hexagonal RbSnAs (P63mc) by PET-MAD-S 1.6 (machine-learned potential) (remark: without LO-TO splitting) → ω_max(Γ) 200 cm^-1
rock-salt CsBr (Fm-3m) by PBEsol → νH 0.304, speed of sound (longitudinal, polycrystalline) 2.311 km s⁻¹, aggregate shear-wave velocity VS 1.227 km s⁻¹, Debye temperature derived from elastic moduli 113.4 K [expt.: CsBr (CsCl structure, Pm-3m): transverse speed of sound 1.393 km/s (polycrystal, derived from elastic constants and density, VRH average); CsBr (CsCl type, Pm-3m): longitudinal speed of sound 2.478 km/s (single crystal, 298 K, Hill average of single-crystal constants, ultrasonic pulse); CsBr (Pm-3m): Poisson's ratio 0.262 (polycrystal, 260 K, Hill average computed from single-crystal elastic constants), Debye temperature 144 K (calorimetric, approximate high-temperature limit)]
cubic HfPtSi (F-43m), -0.75% biaxial strain in the (111) plane by PBEsol → speed of sound (longitudinal, polycrystalline) 4.768 km s⁻¹, aggregate shear-wave velocity VS 2.422 km s⁻¹, Debye temperature derived from elastic moduli 306.7 K
rhombohedral LiN3 (lithium azide) (R-3m) by PBEsol (remark: without LO-TO splitting) → ω_max(Γ) 2277 cm^-1 [expt.: LiN3 (C2/m): highest zone-centre phonon 2092 cm⁻¹ (infrared-active asymmetric azide stretch)]
tetragonal CaRu2P2 (I4/mmm), on the lattice of CaNi2P2 by PBEsol → calculated band gap Eg 0.00 eV
alpha-anhydrous beryllium sulfate, -2.4% biaxial strain in the (001) plane by HSE06@PBE → calculated minimum direct band gap 9.370 eV
tetragonal TiIrAl (I4mm) by r²SCAN → Debye temperature derived from elastic moduli 395.4 K
PbTiO3 (P4mm) by GW (G₀W₀@PBE) → calculated band gap Eg 3.52 eV